Simulation summary

When LaHf2TaN5 in Cmcm, orthorhombic is calculated with GGA-PBE, the magnetization M is 0.00 μB per atom.

When tetragonal Mo2B is calculated with GGA-PBE, the calculated E_gap is 0.00 eV. In the lab, it shows a band gap of 0 eV (a metal, no gap).

We ran PBEsol+DMFT at 600 K on Cs7Fe4As4Br5 in P4/mmm, tetragonal (double counting: following, kelvin: 600) and found that its magnetic-ion share of the DMFT DOS at the gap edge where that share is smaller (0 if gapless or if a wide band sets the gap) is 0.0 %.

When NaCoFeO4 in Pc, monoclinic is calculated with r2SCAN+U, the magnetization M is 0.00 μB per atom.

When AgBeP in F-43m, cubic is calculated with HSE, the calculated E_gap is 0.00 eV.

When Ti3AuO in Pm-3m is calculated with GGA-PBE, the calculated E_gap is 0.00 eV.

When V4C2N in P4122, tetragonal (no spin) is calculated with r²SCAN, the volume per atom is 9.8 Å³ per atom.

We ran r²SCAN on LiMn2Al in Fm-3m, cubic and found that its density is 4.09 g/cm³, its cohesion energy is 3.03 eV/atom and its N(EF) is 0.287 per eV per atom.

We ran r2SCAN+D4 on LuBiTe2S in R3m, rhombohedral and found that its volume per atom is 30.0 Å³ per atom.

When (C4H14N2)(ClO4)2 in C2/m, monoclinic is calculated with r2SCAN+D4, the volume per atom is 9.2 Å³ per atom. When it is measured, the volume is 9.68 Å³/atom (296 K, diffraction).

When LaMn4Al8 in I4/mmm is calculated with r²SCAN, the density is 4.54 g/cm³, the energy above the convex hull of competing phases is 17 meV atom⁻¹, the cohesion energy is 3.85 eV/atom and the N(EF) is 0.34 per eV per atom.

When LiH6AsO6 in P31c, trigonal is calculated with r2SCAN+rVV10, the ΔHf is -1.31 eV/atom.